Computed values

Within r2SCAN, PbFCl-type LaSeF (P4/nmm) is found to have a thermal pressure coefficient at 300 K (r2SCAN) of 3.70 MPa/K.
Tl2S (P-3m1) was studied in r2SCAN+rVV10, where its density equals 8.13 g/cm3, its atomization energy per atom equals 2.99 eV atom⁻¹ and its electronic DOS g(E_F) equals 0.064 per eV per atom. In experiments on Tl2S (R-3), the density is 8.39 g/cm³ (298 K) and the cohesive energy is 2.52 eV per atom (heats of formation).
Within HSE06, CmBO3 (R-3c) is found to have a calculated direct gap E_g^dir of 5.98 eV.
Within rev-vdW-DF2, PdIn2I8 (C2/m) is found to have a ΔH_f of -0.36 eV atom⁻¹.
K2O3(ClO4) (Pmn21) was studied in PBEsol, where its density equals 2.19 g/cm3.
IrCuB (Fddd) was studied in r2SCAN, where its ΔH_f equals -0.20 eV atom⁻¹.
Within r2SCAN, NaCd2ScTe4 (P-3m1) is found to have a density of 5.18 g/cm3, an E_hull (compound itself excluded from the hull) of 43 meV/atom and an atomization energy per atom of 2.99 eV atom⁻¹.
Within r2SCAN+U+rVV10, Rb3CoO3I (P63/m) is found to have a density of 4.06 g/cm3 and an E_hull (compound itself excluded from the hull) of 20 meV/atom.
Within G0W0@r2SCAN, BeSO4 (P-43n) is found to have a calculated E_g,dir − E_g (G0W0, no excitonic effects) of 0.00 eV.
Cr2F7 (Imma) was studied in r2SCAN+U, where its CBM spin splitting equals 1.49 eV.
Within r2SCAN, Re4Rh3Ge (P-6m2) is found to have a ΔH_f of 0.02 eV atom⁻¹.
SnNb3S6 (P6322) was studied in r2SCAN+rVV10, where its calculated bandgap equals 0.00 eV.
Within PBE, NbNi4Ga3 (P4/mmm) is found to have a ΔH_f of -0.33 eV atom⁻¹.
SrGa2H2 (P-3m1) was studied in r2SCAN, where its volume per atom equals 15.7 Å3/atom. When it is measured, the volume is 15.71 Å³/atom (diffraction).
K2Fe3CuAs4 (C222) was studied in r2SCAN+rVV10, where its ΔH_f equals -0.35 eV atom⁻¹.
K4MgP2 (R-3m) was studied in HSE06, where its calculated direct gap E_g^dir equals 1.28 eV.
Mg2CoH5 (I4/mmm) (spin polarisation off) was studied in r2SCAN, where its volume per atom equals 7.9 Å3/atom.
Within r2SCAN, SrCaSi2N4 (P21) is found to have a ΔH_f of -1.40 eV atom⁻¹.
Within r2SCAN, U2BN (Cmcm) is found to have a maximum local magnetic moment of 1.62 μ_B, a magnetisation μ_0M of 0.00 T, a Fermi-level spin polarization magnitude of 0.0 % and an energy gain of the FM state over the most stable alternative spin configuration of -7 meV per magnetic atom.
SrYbGa4H4 (P-3m1) was studied in r2SCAN, where its bulk modulus B equals 55 GPa.
Within HSE06, Li2Se (F-43m) is found to have a calculated bandgap of 4.11 eV.
La2ZrS5 (Pbam) was studied in r2SCAN (remark: the crystal is unstable), where its reaction energy for loss of solid sulfur equals 1.77 eV per S atom.
Rb2PtF6 (P-3m1) was studied in r2SCAN, where its shear modulus μ equals 15 GPa and its modulus of elasticity in tension equals 38 GPa.
Within r2SCAN, YNi3Mn4O12 (Im-3) is found to have a maximum local magnetic moment of 2.71 μ_B, a magnetisation μ_0M of 0.43 T, a Fermi-level spin polarization magnitude of 100 % and an energy gain of the FM state over the most stable alternative spin configuration of -54 meV per magnetic atom.
RbCoO2 (I-42d) was studied in r2SCAN linear response, mean field, where its molecular-field Néel point from a linear-response calculation equals 1237 K.
Within r2SCAN, ZrTiAl2 (P4/mmm) is found to have a maximum local magnetic moment of 0.83 μ_B, a magnetisation μ_0M of 0.00 T, a Fermi-level spin polarization magnitude of 0.0 % and an energy gain of the FM state over the most stable alternative spin configuration of -45 meV per magnetic atom.
NiMn2ReO6 (R3) was studied in r2SCAN+U, where its calculated bandgap equals 0.00 eV.
LuWB4 (Cmmm) was studied in PBE, where its density equals 10.76 g/cm3, its E_hull (compound itself excluded from the hull) equals 8 meV/atom, its atomization energy per atom equals 6.84 eV atom⁻¹ and its electronic DOS g(E_F) equals 0.06 per eV per atom.
MnOF (P41212) was studied in HSE06, where its calculated bandgap equals 2.62 eV.
Within r2SCAN+rVV10, CsNaS (P4/nmm) is found to have a volume per atom of 29.5 Å3/atom. Experiment gives it a volume of 30.43 Å³/atom (diffraction).
Within a fit to the RPA's screening (on r2SCAN's bands), Cu3VO4 (I-42m) is found to have a screening wavenumber of 1.37 Å⁻¹.
Within r2SCAN, TlAg2(CN)3 (Cm) is found to have a volume per atom of 20.1 Å3/atom.